Simulation summary

Q: What does PET-OMAD-S (machine-learned potential) give for Zr4PtZn (C2/m, No. 12)?
A: The V/N is 20 Å³ per atom.

Q: What does r2SCAN give for Ta2O5 (tantala) (Cmmm, No. 65)?
A: The V/N is 14 Å³ per atom.
Experimentally, Ta2O5 (Pmmm) has a volume of 12.73 Å³/atom (diffraction).